Simulation summary

With MACE-MPA-0 (machine-learned potential), we obtain for trigonal Al3 Cu5 Ru4 (space group P3m1) a volume per atom of 13.1 A^3/atom. Calculations on VPd6In (space group P4/mmm) (at 5 GPa) with r2SCAN+D3(BJ) yield a volume per atom of 14.6 A^3/atom. Calculations on tetragonal Pd1 Pt1 Si2 (space group P4mm) (-0.5% uniaxial strain along [100]) with HSE03 yield a volume per atom of 14.2 A^3/atom. With PBEsol, we obtain for triclinic Ag3 Au1 Sb4 Te4 (space group P-1) (P-1 order with 33% unlike pairs) a volume per atom of 26.5 A^3/atom. Calculations on MnCo5Al4 (space group P4/mmm) (at 5 GPa) with MACE-MPA-0 (machine-learned potential) yield a volume per atom of 11.3 A^3/atom. Calculations on monoclinic Al1 N2 Y1 (space group C2/m) with r2SCAN yield a volume per atom of 12.0 A^3/atom. Calculations on trigonal S3 Se1 V1 W1 (space group P3m1) (at 2 GPa) with r2SCAN+D3(BJ) yield a volume per atom of 17.6 A^3/atom. Calculations on hexagonal Cr1 P1 Ti1 (space group P-62m) (+1.6% biaxial strain in the (0001) plane) with HSEsol yield a volume per atom of 12.4 A^3/atom. When unstrained Cr1 P1 Ti1 (P-62m) is measured, the volume is 12.96 Å³/atom (diffraction). With AM05, we obtain for rhombohedral O8 Pd4 Sr1 (space group R-3m) (-1.5% biaxial strain in the (0001) plane) a volume per atom of 14.7 A^3/atom. With HSE12s, we obtain for anti-ThCr2Si2-type Gd2BiO2 a volume per atom of 20.9 A^3/atom. Calculations on tetragonal Ba2 F6 Fe1 (space group I4/mmm) (spins ferromagnetic) with r2SCAN yield a volume per atom of 15.2 A^3/atom. With r2SCAN, we obtain for CaIrO3-type magnesium metasilicate (at 1.5 GPa) a volume per atom of 8.1 A^3/atom. Measurements on MgSiO3 (Pbca) at ambient pressure find a volume of 10.41 Å³/atom (diffraction). With PET-OMat-S (machine-learned potential), we obtain for trigonal Ge1 Si3 Sn2 (space group P3m1) (-2% biaxial strain in the (0001) plane) a volume per atom of 25.1 A^3/atom. Calculations on orthorhombic Pd3 Pt3 Sc2 (space group Pmmm) with r2SCAN yield a volume per atom of 15.8 A^3/atom. With rVV10, we obtain for monoclinic C3 Nb5 Ta1 Te6 (space group Cm) a volume per atom of 20.8 A^3/atom. Calculations on monoclinic K4 Ni1 Pd1 Se4 (space group C2/m) with PBEsol yield a volume per atom of 25.7 A^3/atom. Calculations on C16H12N8Se2 (space group P-1) with HSE06+D3 yield a volume per atom of 10.9 A^3/atom. With MACE-MPA-0 (machine-learned potential), we obtain for monoclinic Al6 Ni1 Ti1 (space group C2/m) (remark: doubtful: it relaxed to a cell whose proportions differ from the given one's by over 8%) a volume per atom of 14.9 A^3/atom. With PBEsol, we obtain for tetragonal cadmium metaborate (space group I4/m) (-2.4% uniaxial strain along [001]) a volume per atom of 10.0 A^3/atom. With WC, we obtain for orthorhombic Ag1 Y1 (space group Cmcm) a volume per atom of 23.4 A^3/atom. In experiments on Ag1 Y1 (Pm-3m), the volume is 23.52 Å³/atom (diffraction). With PBEsol, we obtain for In3BN2P2 (space group P3m1) a volume per atom of 16.7 A^3/atom. Calculations on monoclinic As2 Cs1 O7 V1 (space group C2) (+4.5% biaxial strain in the (010) plane) with r2SCAN yield a volume per atom of 19.7 A^3/atom. Calculations on hexagonal tantalum monosulfide (space group P6_3/mmc) with PBEsol yield a volume per atom of 15.0 A^3/atom. With HSE06+D3(BJ), we obtain for orthorhombic C14H8ClNO2 (space group P2_12_12_1) (at 3 GPa) a volume per atom of 9.0 A^3/atom. Measurements on C14H8ClNO2 (P212121) at ambient pressure find a volume of 10.99 Å³/atom (294 K, diffraction).